Computed values

Q: What does DFT-HSE06 give for HfCa2O4 [Pbam]?
A: The computed E_g^dir is 5.47 eV and the computed band gap with SOC is 5.46 eV.

Q: What does DFT-r2SCAN give for Ce3Th4O14 [C2/m]?
A: The shear modulus G is 85 GPa and the Young modulus is 222 GPa.

Q: What does DFT-r2SCAN give for Ho4S3 [R-3m]?
A: The enthalpy of formation is -1.91 eV atom⁻¹.

Q: What does r²SCAN+rVV10 give for rutile SnO2 [P42/mnm]?
A: The lattice contribution to the thermal conductivity along a at 300 K (Boltzmann transport, r2SCAN functional) is 39.89 W/mK, the κ_lat,b (300 K, BTE, r2SCAN) is 39.89 W/mK, the κ_ph ∥ c (300 K, BTE, r2SCAN) is 59.90 W/mK, the Λ at κ_cum/κ_L = 0.5 (r2SCAN phonon BTE, 300 K) is 78.2 nm, the direction-averaged phonon thermal conductivity of the isotopically pure crystal at 300 K from the Boltzmann transport equation with r2SCAN is 49.24 W/mK and the τ_4ph⁻¹/τ_tot⁻¹ for heat-carrying modes (r2SCAN-BTE, T = 300 K) is 4.1 %.
In experiments on it, the thermal conductivity is 55 W/(m K) (rutile, in the basal plane) and the thermal conductivity is 98 W/(m K) (along c, 300 K).

Q: What does DFT-r2SCAN give for the CsCl-type iron monosilicide (110) surface (non-spin-polarized)?
A: The surface energy γ is 1.86 J m⁻².

Task: estimate the r²SCAN+rVV10 result for Ga4SrO7 [C2/c].
Answer: ρ 4.70 g/cm^3, E_hull (compound itself excluded from the hull) 25 meV/atom and cohesive energy 5.17 eV atom⁻¹

Q: What does DFT-r2SCAN give for TiY4N5 [I4/mmm]?
A: The enthalpy of formation is -1.84 eV atom⁻¹.

Q: What does DFT-r2SCAN give for strontium pyroantimonate weberite?
A: The ρ is 5.87 g/cm^3, the E_hull (compound itself excluded from the hull) is -52 meV/atom and the cohesive energy is 4.93 eV atom⁻¹.

Task: estimate the DFT-r2SCAN result for VMo2Re [Immm].
Answer: magnetic moment per atom 0.00 Bohr magnetons per atom

Task: estimate the DFT-r2SCAN result for Rb5Sb2P2 [C2/m].
Answer: compression modulus 14 GPa

Q: What does Boltzmann equation in the hybrid HSE06 give for chalcopyrite lithium aluminum ditelluride?
A: The fractional contribution of the wave-like channel to κ_ph at T = 300 K (BTE, HSE06 force constants) is 1.26 %, the κ_L anisotropy (max/min) at 300 K from the HSE06 phonon BTE is 1.33, the HSE06 lattice thermal conductivity along the least conductive direction at 300 K is 6.65 W/mK, the average phonon linewidth-to-frequency ratio at 300 K from the Boltzmann transport equation with HSE06 is 1.25 % and the average lattice thermal conductivity at 300 K from the Boltzmann transport equation (HSE06) is 7.38 W/mK.

Task: estimate the DFT-r2SCAN result for Al3AgAs2Te2 [P-4m2].
Answer: ε(0) 9.9

Task: estimate the DFT-r2SCAN result for Sc4Se3S2 [C2/m].
Answer: minimum over directions of the phonon-limited resistivity ρ at 300 K (r2SCAN, with SOC correction if any) 47.10 μΩ cm

Task: estimate the r²SCAN, of the electrons alone, at long wavelengths result for zinc-blende AlAs [F-43m].
Answer: birefringence Δn 0.000 and real part of the refractive index 2.864
In the lab, it shows a refractive index of 3.18 (near the band-gap wavelength).

Q: What does DFT-r2SCAN give for InZr3 [Pm-3m]?
A: The mean interband contribution to Im ε between 800 and 2500 nm is 49.6, the average 700–1350 nm optical absorption per particle volume for a small spherical nanoparticle in water is 4.5 μm² per μm³ and the average 400–700 nm optical absorption per particle volume for a small spherical nanoparticle in water is 15.0 μm² per μm³.

Q: What does r²SCAN, for the best-conducting or the mean polarisation give for ZrTaN2 [P4/mmm]?
A: The lowest plasmon energy ħω_p (highest-conductivity or averaged polarization) is 3.92 eV.